Calculated properties

ordered Hf0.5Zr0.5O2 (P2_1), neutral point defect Hf_Zr, 24-site supercell, all Δμ = 0 relative to the elemental phases
functional: PET-OMat-S (machine-learned potential)
formation energy E_f: -0.31 eV

MoSeTe (P6_3mc), isolated sheet, 1L
functional: vdW-DF-C09
remark: doubtful
ionization potential: 4.85 eV

4H diamond (carbon) (P6_3/mmc)
functional: GFN1-xTB (tight binding)
V/N: 5.6 Å³/atom
expt.: C (Fd-3m): volume 5.67 Å³/atom (323 K, diffraction)

(101)-oriented Na2Zn surface (I4/mcm), slab thickness = 9.0 Å
functional: PBE+D3(BJ)
remark: doubtful: it includes the strain energy of another functional's geometry
surface formation energy: 0.42 J/m2

Zn2SnO4 (Pbam)
functional: GGA-PBE
V/N: 12.0 Å³/atom

(11-20)-oriented Hf2TiCN2 surface (P3m1), slab thickness = 4.7 Å
functional: r²SCAN
DOS near EF (about ±0.2 eV): 0.476 states/eV per atom

(100)-oriented monoclinic InGaO3 surface, slab thickness = 12.7 Å
functional: r2SCANh
conduction band minimum below the vacuum level: 4.25 eV

(010)-oriented ordered Hf0.5Ti0.5O2 surface (P2_12_12), slab thickness = 5.1 Å
functional: GGA-PBEsol
conduction band minimum below the vacuum level: 3.77 eV

(100)-oriented ordered PbS0.5Se0.5 surface (P4/nmm), slab thickness = 8.5 Å
functional: LAK
surface formation energy: 0.24 J/m2

MgSc2Ga2 (P4/mbm)
functional: GGA-PBEsol
V/N: 19.4 Å³/atom
expt.: volume 20.07 Å³/atom (293 K, diffraction)

Mg2La (I4_1/amd)
functional: GGA-PBE
DOS near EF (about ±0.4 eV): 1.029 states/eV per atom

(010)-oriented Ge2BiSbTe5 surface (Cm), slab thickness = 12.3 Å
functional: MACE-MPA-0 (machine-learned potential)
surface formation energy: 0.07 J/m2

Al6Te3SeS2, isolated sheet
functional: r²SCAN
remark: doubtful: the cell and its end members may not have kept one structure
enthalpy of mixing from the two-dimensional end members Al2TeSe and Al2TeS of the same structure type: -2.128 meV per atom

NiCu (P4/nmm), neutral point defect Cu_Ni, 32-atom host supercell
functional: GGA-PBEsol
maximum spin magnetic moment on a single atom: 0.385 μ_B

(110)-oriented NiRu surface (P4/mmm), slab thickness = 9.0 Å
functional: r2SCAN+rVV10
vacuum work function: 4.93 eV

(11-20)-oriented PdTeSe surface (P3m1), slab thickness = 4.0 Å
functional: GGA-PBE
ionization potential: 4.48 eV

(110)-oriented thortveitite-type zinc pyrovanadate surface, slab thickness = 15.1 Å
functional: GGA-PBEsol
conduction band minimum below the vacuum level: 5.30 eV

ZrMoN2 (P-6m2)
functional: PET-OMat-S (machine-learned potential)
single-crystal elastic constant C44: 118.8 GPa

ordered SnS1.75Te0.25 (R3m), point defect Bi_Sn (next to 6 S), 1/8 substitution
functional: revPBE+D3(BJ)
remark: doubtful: the moment doesn't fit the electron count, so bands are partly filled on this k-mesh
calculated largest energy gap near the Fermi level: 0.409 eV
calculated energy separation between the highest filled and lowest empty states: 0.000 eV

(11-20)-oriented TiSi3C4 surface (P3m1), slab thickness = 6.3 Å
functional: GGA-PBEsol
nearest-neighbor distance averaged over all atoms: 1.835 Å
film thickness (nucleus to nucleus): 5.059 Å
shortest nearest-neighbor distance: 1.780 Å

K2Li8TaNbO10 (P1)
functional: HSE06@PBE
calculated energy gap: 6.24 eV

Sn2BiNbO6 (R3), isolated sheet, 1L
functional: r2SCAN+rVV10
ionization potential: 5.84 eV

InGa2Al2Sb5 (Cm)
functional: PET-OMat-S (machine-learned potential)
speed of sound (longitudinal, polycrystalline): 3.970 km s⁻¹
vt (polycrystal): 2.265 km s⁻¹
θD^el: 237.8 K

Sn2PtS3Se3 (Cm), isolated sheet, thickness of 2 layers
functional: rVV10
hole effective mass (harmonic mean over directions): 0.433 mₑ